With optPBE-vdW, we obtain for orthorhombic Al4Ni2TaTi in Pmm2 (-1% uniaxial strain parallel to [001]) a density of states within about 0.2 eV of the Fermi energy of 0.753 states/eV per atom, an elastic strain energy of 0.872 meV/atom and a uniaxial stress (tension positive) of -1.674 GPa.
With LDA, we obtain for CaSrGe in F-43m an effective mass of electrons of 0.51 m_0.
With PBEsol+DMFT, we obtain for rhombohedral NiV3Ti2 in R-3m a computed bandgap energy of 0.00 eV.
Calculations on tetragonal In4MgAgLa in P4/mmm with HSE (remark: without LO-TO splitting) yield a highest-frequency Γ mode without LO–TO splitting of 195 cm⁻¹.
With rVV10, we obtain for monoclinic V2CoS6 in C2/m a density of states within about 0.2 eV of the Fermi energy of 0.446 states/eV per atom, a spin polarisation in the vicinity of the Fermi level of 68.39 % and a max. atomic spin moment ms of 0.473 μ_B.
Calculations on cubic InSr3O in Pm-3m with PBEsol+SOC yield a density of states within about 0.2 eV of the Fermi energy of 0.962 states/eV per atom.
Calculations on In3GaP3As in Cm (-1.2% biaxial strain in the (001) plane) with r²SCAN yield a computed minimum direct band gap of 0.761 eV.
With GLLB-SC, we obtain for rhombohedral ZnCN2 (zinc cyanamide) in R-3m (remark: doubtful) a harmonic average of the effective mass of holes over crystal directions of 0.901 m_0.
Calculations on monoclinic Pb2Au2LiNaTe4 in P2 with PET-MAD-S 1.6 (machine-learned potential) yield a Debye temperature derived from elastic moduli of 111.4 K.
With r²SCAN, we obtain for trigonal MoRbSeO6 in P312 (uniaxial strain ∥ [11-20]: +3%, transverse dimensions constant) a ⟨dNN⟩ of 1.986 Å.
Calculations on HfSe2Br2 in P-1 with HSE06+D3(BJ) yield a computed bandgap energy of 2.20 eV.
Calculations on rhombohedral Li2NaAs in R3m with LDA yield a heat of formation of -0.60 eV/atom.
Calculations on rhombohedral AgLi4Cl5 in R3m with LDA yield a mean atomic volume of 20.0 Å³ per atom.
With GGA-PBEsol, we obtain for monoclinic Ni2FeTe4 in C2/m (5 GPa) (remark: doubtful: the average over energy may be far from the value at the Fermi level itself, and can even change the other way) a density of states within about 0.2 eV of the Fermi energy of 0.780 states/eV per atom.
With GGA-PBEsol, we obtain for hexagonal Zn4HfMg in P6/mmm a bulk modulus B of 83 GPa.
With r2SCAN+D4, we obtain for tetragonal CdCaSi2N4 in I-4 (cell parameters taken from CaZnSi2N4) a computed bandgap energy of 3.19 eV.
Calculations on rhombohedral VNb3Ta2 in R-3m with mBEEF yield a heat of formation of 0.11 eV/atom.
Calculations on monoclinic LuSbO2 in C2/m with r2SCAN+D3(BJ)-ATM yield a computed bandgap energy of 0.00 eV.
Calculations on monoclinic Sb4Se4BrCl3 in Cm with rVV10 yield a bulk modulus B of 28 GPa.
Calculations on wurtzite GaAs in P63mc with HSE yield a mean atomic volume of 22.9 Å³ per atom. Experiment gives GaAs (F-43m) a volume of 22.59 Å³/atom (diffraction).
Calculations on monoclinic AlGaIn2As3P in Cm with rMS-RPBEl yield a mean atomic volume of 25.4 Å³ per atom.
With r²SCAN, we obtain for orthorhombic Ni4Pt2FeMn in C222 a heat of formation of -0.25 eV/atom.
With r²SCAN, we obtain for tetragonal CuAuSrSi2 in I-4m2 (-1.6% uniaxial strain parallel to [001]) a mean atomic volume of 18.5 Å³ per atom.
Calculations on cubic Zn4HfZr in F-43m with HSE12s yield a computed bandgap energy of 0.00 eV.